First-principles data

NbSn2Se6 [C2/m] was studied in LDA, where its electronic density of states near the Fermi level (within about 0.2 eV) equals 0.279 states/eV per atom.
a (111)-oriented L12 AuCu3 surface (thickness t = 8.6 Å) was studied in SCAN, where its electronic density of states near the Fermi level (within about 0.2 eV) equals 0.271 states/eV per atom.
An ultrathin sheet of vulcanite CuTe (2L) was studied in r2SCAN+D3(BJ), where its electronic density of states near the Fermi level (within about 0.2 eV) equals 0.351 states/eV per atom.
Within LDA, a (110)-oriented Heusler MnNi2Sb surface (thickness t = 4.2 Å) is found to have an electronic density of states near the Fermi level (within about 0.2 eV) of 0.739 states/eV per atom, a spin polarization around the Fermi energy of -23.03 % and a maximum atom-resolved spin moment of 4.140 μ_B.
TiTaCN [R3m, no. 160] was studied in r2SCAN, where its electronic density of states near the Fermi level (within about 0.2 eV) equals 0.327 states/eV per atom and its ⟨vF⟩ equals 6.754 10⁵ m/s.
a (11-20)-oriented CaMgGe2Si2 surface [R3m, no. 160] (thickness t = 7.7 Å) was studied in r2SCAN (remark: doubtful), where its electronic density of states near the Fermi level (within about 0.2 eV) equals 0.137 states/eV per atom.
a (100)-oriented Rb2PdAgF6 surface [I4/mmm, no. 139] (thickness t = 6.1 Å) was studied in r2SCAN, where its electronic density of states near the Fermi level (within about 0.2 eV) equals 0.389 states/eV per atom.
Within r2SCAN, a (010)-oriented W2MoSi6 surface [Fmmm, no. 69] (thickness t = 15.7 Å) is found to have an electronic density of states near the Fermi level (within about 0.2 eV) of 0.250 states/eV per atom.
Within PBEsol, the (100) surface of TiZnTe4 [P2/m] (5.9 Å film) is found to have an electronic density of states near the Fermi level (within about 0.2 eV) of 0.357 states/eV per atom.
A thin film exposing the (001) face of K (roughly 8 angstroms thick) was studied in PW91, where its electronic density of states near the Fermi level (within about 0.2 eV) equals 0.832 states/eV per atom.
a (100)-oriented ordered TiSi0.5Ge0.5 surface [C2/m, no. 12] (thickness t = 4.4 Å) was studied in WC, where its electronic density of states near the Fermi level (within about 0.2 eV) equals 0.520 states/eV per atom.
a (10-10)-oriented Pb2CGe surface [P6_3mc, no. 186] (thickness t = 3.6 Å) was studied in PBE, where its electronic density of states near the Fermi level (within about 0.2 eV) equals 0.181 states/eV per atom.
Within PBEsol, a (100)-oriented rutile VO2 surface [P4_2/mnm, no. 136] (thickness t = 9.1 Å) is found to have an electronic density of states near the Fermi level (within about 0.2 eV) of 0.418 states/eV per atom, a spin polarization around the Fermi energy of 86.88 % and a maximum atom-resolved spin moment of 1.036 μ_B.
Within LDA (VWN), a (100)-oriented ZrSnTe surface [P4/nmm, no. 129] (thickness t = 10.3 Å) is found to have an electronic density of states near the Fermi level (within about 0.2 eV) of 0.453 states/eV per atom.
a (11-20)-oriented TiNiSi4 surface [R-3m, no. 166] (thickness t = 7.3 Å) was studied in r2SCAN, where its electronic density of states near the Fermi level (within about 0.2 eV) equals 0.426 states/eV per atom.
Within PBEsol, a (101)-oriented EuFe2As2 surface [I4/mmm, no. 139] (thickness t = 11.0 Å) is found to have an electronic density of states near the Fermi level (within about 0.2 eV) of 1.496 states/eV per atom, a spin polarization around the Fermi energy of 40.32 % and a maximum atom-resolved spin moment of 6.634 μ_B.
Within r2SCAN, a (10-10)-oriented AuCuSb2 surface [P-3m1, no. 164] (thickness t = 11.1 Å) is found to have an electronic density of states near the Fermi level (within about 0.2 eV) of 0.279 states/eV per atom.
a (11-20)-oriented Pt2CdSn surface [P-6m2, no. 187] (thickness t = 4.1 Å) was studied in r2SCAN (remark: doubtful), where its electronic density of states near the Fermi level (within about 0.2 eV) equals 0.584 states/eV per atom.
Within WC, the (110) surface of Al [Fm-3m] (11.4 Å film) is found to have an electronic density of states near the Fermi level (within about 0.2 eV) of 0.464 states/eV per atom.
a (101)-oriented CuO surface [P4_2/mmc, no. 131] (thickness t = 10.1 Å) was studied in PBE, where its electronic density of states near the Fermi level (within about 0.2 eV) equals 0.572 states/eV per atom.
Heusler LuCu2In [Fm-3m] was studied in PBE+D3, where its electronic density of states near the Fermi level (within about 0.2 eV) equals 0.352 states/eV per atom and its ⟨vF⟩ equals 7.212 10⁵ m/s.
Within PBE, a (111)-oriented In surface [Im-3m, no. 229] (thickness t = 18.7 Å) (remark: doubtful) is found to have an electronic density of states near the Fermi level (within about 0.2 eV) of 0.373 states/eV per atom.
Within vdW-DF-C09, the (0001) surface of C40 NbSi2 [P6422] (6.6 Å film) is found to have an electronic density of states near the Fermi level (within about 0.2 eV) of 0.902 states/eV per atom.
Within r2SCAN+rVV10, the (001) surface of NiAl5 [P2/m] (6.5 Å film) (remark: doubtful) is found to have an electronic density of states near the Fermi level (within about 0.2 eV) of 0.457 states/eV per atom.
Within r2SCAN, hcp Ru is found to have an electronic density of states near the Fermi level (within about 0.2 eV) of 0.779 states/eV per atom and a ⟨vF⟩ of 6.713 10⁵ m/s.
Within LDA, a (010)-oriented Ca2GaSn surface [Amm2, no. 38] (thickness t = 6.8 Å) is found to have an electronic density of states near the Fermi level (within about 0.2 eV) of 0.700 states/eV per atom.
a (11-20)-oriented TaP surface [P-6m2, no. 187] (thickness t = 11.6 Å) was studied in LDA (VWN), where its electronic density of states near the Fermi level (within about 0.2 eV) equals 0.479 states/eV per atom.
a (100)-oriented VWMoSi6 surface [Fmm2, no. 42] (thickness t = 4.5 Å) was studied in PBE, where its electronic density of states near the Fermi level (within about 0.2 eV) equals 0.660 states/eV per atom.
Within r2SCAN+SOC, a thin film exposing the (110) face of PdAu (parent-cubic {100} orientation, thickness of about 10 Å, with replacement of the outermost gold by silver) (remark: doubtful) is found to have an electronic density of states near the Fermi level (within about 0.2 eV) of 0.673 states/eV per atom.
An ultrathin sheet of PbHfNP [R3m, no. 160] (2L) was studied in PBEsol, where its electronic density of states near the Fermi level (within about 0.2 eV) equals 0.347 states/eV per atom.
B19 MoPt was studied in PBE+rVV10L, where its electronic density of states near the Fermi level (within about 0.2 eV) equals 0.709 states/eV per atom and its ⟨vF⟩ equals 3.787 10⁵ m/s.
CoPd [P-6m2, no. 187] was studied in PBE, where its electronic density of states near the Fermi level (within about 0.2 eV) equals 0.984 states/eV per atom, its ⟨vF⟩ equals 3.466 10⁵ m/s, its spin polarization around the Fermi energy equals -72.64 % and its maximum atom-resolved spin moment equals 1.984 μ_B. In the lab, Co0.5Pd0.5 (alloy, Fm-3m) shows an ordered moment of 1.97 μB (for Co, magnetic diffuse neutron scattering).